DFT results

compound	space group	system	measured	functional	remark	result
Au$_4$SiP	R-3m, rhombohedral	-	-	optB88-vdW	-	formation energy 0.16 eV per atom
PtCa$_4$	Pm-3m, cubic	-	-	DFT-PBEsol	-	lowest optical phonon at the zone centre (negative if imaginary) 55.31 cm⁻¹
Y6Zn2AlIn3	I4mm	-	-	DFT-PBEsol	-	lowest optical phonon at the zone centre (negative if imaginary) 68.87 cm⁻¹
Nb$_4$AsP$_3$	Pmm2, orthorhombic	-	-	DFT-r2SCAN	without LO-TO splitting	highest zone-center phonon 384 cm⁻¹
BeNaP	P-6m2, hexagonal	-	-	PET-MAD-S 1.6 (machine-learned potential)	-	volume 17.3 Å³ per atom
Mg$_4$PbSe$_5$	Imm2, orthorhombic	-	-	DFT (LDA)	-	formation energy -0.96 eV per atom
HfTiCN	Pmm2, orthorhombic	-	-	MACE-MPA-0 (machine-learned potential)	-	lowest optical phonon at the zone centre (negative if imaginary) 86.98 cm⁻¹
ZrTaC	P3m1, trigonal	-	-	DFT-PBEsol	-	density of states within about 0.2 eV of the Fermi level 0.978 states/eV per atom; mean Fermi velocity 2.834 10⁵ m/s; Drude plasma energy (mean over directions) 4.338 eV; Drude plasma energy (in the basal plane) 4.444 eV; Drude plasma energy (along c) 4.117 eV; resistivity times mean free path, ρλ (mean over directions) 8.748 10⁻¹⁶ Ω m²
Zn$_2$MgSSe$_2$	P3m1, trigonal	at the lattice parameters of MgCd$_2$SSe$_2$	-	DFT-r2SCAN	-	calculated band gap 1.07 eV
tetragonal RuSrO$_3$	I4/mcm, tetragonal	biaxial ε$_∥$ = -0.5%, (110) plane	unstrained RuSrO3 (Pnma): band gap 0 eV (a metal, no gap)	WC	-	calculated band gap 0.00 eV
AgKF$_6$	R-3m, rhombohedral	at p = 6 GPa	-	DFT (LDA)	-	static dielectric constant 5.3
Sc$_2$S	P4/nmm, tetragonal	biaxial ε$_∥$ = +1.5%, (100) plane	-	DFT-PBEsol	-	lowest optical phonon at the zone centre (negative if imaginary) 90.82 cm⁻¹
CaSr$_2$BaSe$_4$	P2/m, monoclinic	-	-	DFT-PBEsol	without LO-TO splitting	highest zone-center phonon 187 cm⁻¹
Zr4AgGa	I422	-1.6% uniaxial strain along [100]	-	MACE-MPA-0 (machine-learned potential)	-	volume 21.2 Å³ per atom
CoAlSb	F-43m	-	-	DFT-r2SCAN	-	density 6.933 g/cm³; mean distance to the nearest neighbour 2.528 Å; lattice constant a 5.838 Å; mean distance from the Co site to its 8 nearest neighbours 2.528 Å
ZrAl$_2$MgO$_6$	P-3m1, trigonal	-	-	DFT (LDA)	doubtful: it includes the strain energy of another functional's geometry	formation energy -3.26 eV per atom
PbIn$_2$Cl$_6$	R3, rhombohedral	-	-	DFT-PBEsol	-	elastic constant C13 6.96 GPa; elastic constant C33 16.53 GPa; elastic constant C44 7.15 GPa; Poisson's ratio (Hill average) 0.309; longitudinal speed of sound in a polycrystal 1.857 km/s; transverse speed of sound in a polycrystal 0.976 km/s
Fe$_3$MnCo$_4$	Im-3m, cubic	-	-	PBEsol+DMFT	-	calculated band gap 0.00 eV
Li$_6$NCl$_3$	P-3m1, trigonal	-	-	DFT-PBEsol	-	elastic Debye temperature 517.1 K
RbH	P6$_3$/mmc, hexagonal	-	RbH (Fm-3m): cohesive energy 1.82 eV per atom	AFQMC	-	cohesive energy 1.802 eV/atom
LaBaS$_2$F	P4/nmm, tetragonal	biaxial ε$_∥$ = -1%, (100) plane	-	r2SCAN+D4	-	calculated band gap 0.76 eV
ScYO$_3$	R32, rhombohedral	-	ScYO3 (cubic sesquioxide, Ia-3): thermal conductivity 4.1 W/(m K) (single crystal, undoped)	DFT-PBEsol	-	lowest optical phonon at the zone centre (negative if imaginary) 164.3 cm⁻¹; mean lattice thermal conductivity at 300 K 7.216 W/(m K); lattice thermal conductivity across the c axis at 300 K 7.587 W/(m K); lattice thermal conductivity along the c axis at 300 K 6.475 W/(m K); mean lattice thermal conductivity at 300 K with a single isotope of each element 7.217 W/(m K)
Pt	Fm-3m, cubic	+3% uniaxial deformation along [111]	unstrained Pt (Fm-3m): volume 15.09 Å³/atom (diffraction)	MEAM (force field)	-	volume 15.2 Å³ per atom
YCuOSe	P4/nmm	-	-	DFT-PBEsol	-	formation energy -2.02 eV per atom
Mg$_5$BaP$_4$	P-3m1, trigonal	-	-	DFT-r2SCAN	-	static dielectric constant 18.6
BiRb$_2$OF$_5$	I4mm, tetragonal	-	-	PBE0	without LO-TO splitting	highest zone-center phonon 702 cm⁻¹
HfFe$_4$Si$_3$	P4/mmm, tetragonal	ε$_{biax}$ = -3% in the (001) plane, all other strains zero	-	MS-PBEl	-	energy relative to the unstrained cell 41.11 meV/atom; mean in-plane stress, positive in tension -20.56 GPa
Al$_4$Cu$_3$Pt	P4/mmm, tetragonal	-	-	DFT-r2SCAN	-	volume 13.4 Å³ per atom
ScGe$_2$SbSe$_2$S$_3$	Cm, monoclinic	-	-	DFT (LDA)	doubtful: it includes the strain energy of another functional's geometry	energy of mixing from ScGe2SbSe5 and ScGe2SbS5 in the Cm structure 6.508 meV/atom
Zn3HfTi2N6	C2/m	-	-	RS-DDH	-	calculated smallest direct gap 1.865 eV
Ba3ZnO	Pm-3m	-	-	DFT-HSE06	-	bulk modulus 30 GPa
K4InIBr4	I4/m	-	-	DFT-r2SCAN	-	density 3.153 g/cm³; mean distance to the nearest neighbour 3.278 Å; lattice constant a 10.62 Å; lattice constant c 6.708 Å; mean distance from Br to its 6 nearest neighbours 3.336 Å; mean distance from I to its 6 nearest neighbours 3.443 Å